Compound  Symmetry  Theory  Electronic contribution to the dielectric constant from r2SCAN  measured
beta-ZnP2  -  r2SCAN  9.08  -
orthorhombic Au2O(SeO3)2  Pba2  r2SCAN  5.09  -
monoclinic Ca2Si3O8  C2/m  r2SCAN  3.08  -
monoclinic Sr5Si2N6  C2/c  r2SCAN  4.94  -
orthorhombic HfZr2N4  Cmcm  r2SCAN  11.14  -
tetragonal Al2GeS  I-42d  r2SCAN  8.90  -
orthorhombic BaIn2Sb4  Pnma  r2SCAN  20.21  -
trigonal ZrGe2O6  P-31m  r2SCAN  4.26  -
orthorhombic LiRhGeO4  Imma  r2SCAN  4.55  -
trigonal CuScS2  P3m1  r2SCAN  9.35  -
Mg4Sb2O9  P-3c1  r2SCAN  3.38  -
Ag2MgSiSe3S  Cm  r2SCAN  5.98  -
AuScS2  R-3m  r2SCAN  7.16  -
rhombohedral Sc2(CN2)3  R-3c  r2SCAN  4.32  -
monoclinic AgZnGaS3  P21  r2SCAN  5.89  -
hexagonal BaGeTeO6  P-6c2  r2SCAN  3.25  -
tetragonal Ba5Sb2O2  P4/mmm  r2SCAN  7.49  -
monoclinic K2Sb4S7  C2/c  r2SCAN  6.58  -
BaBe2N2  I4/mcm  r2SCAN  5.08  -
rhombohedral Mg4HgS5  R3m  r2SCAN  4.47  -
MgHgSn2P4  I-4  r2SCAN  10.59  -
cubic In3AlSb4  P-43m  r2SCAN  13.34  -
monoclinic K3GaTe3  P21/c  r2SCAN  4.25  -
Sr4Ti3O10  I4/mmm  r2SCAN  5.09  electronic permittivity 4.7 (powder, infrared reflectivity fit)